Calculated properties

Mo4 Pd4 Ti1 V3 (I4mm) / r2SCAN+SOC / atomic volume 14.8 Å^3/atom
Hf3 Mn4 Ru4 Ti4 Zr1 (P-43m) / PBEsol / atomic volume 14.7 Å^3/atom
Al3 Ge2 La3 Rh1 (P-62m) / r²SCAN / atomic volume 22.6 Å^3/atom
Au1 Cl4 K5 (C2/m) / PET-OMat-S+D3(BJ) (machine-learned potential) / atomic volume 31.9 Å^3/atom
NbO2F (Imma) / SevenNet-0 (machine-learned potential) / atomic volume 15.9 Å^3/atom
Ag2 Au7 Cd1 (C2/m) / N12 / atomic volume 17.5 Å^3/atom
La2Ga2Te2SeS (Pm) / PBEsol / atomic volume 25.6 Å^3/atom
hedyphane (Ca2Pb3As3O12Cl) / r²SCAN / atomic volume 15.3 Å^3/atom; vs observed: volume 15.23 Å³/atom (diffraction)
Cu1 Ni2 Pd2 (Cmcm) / r²SCAN / atomic volume 12.6 Å^3/atom
Br2 Cl1 H1 K4 (P2/m) / PET-OMat-S (machine-learned potential) / atomic volume 33.3 Å^3/atom
Co1 Ge3 Ni2 Pd1 Zr2 (Amm2) / PET-OMat-S (machine-learned potential) / atomic volume 15.0 Å^3/atom
Mo2 P3 (C2/m) / r²SCAN / atomic volume 15.5 Å^3/atom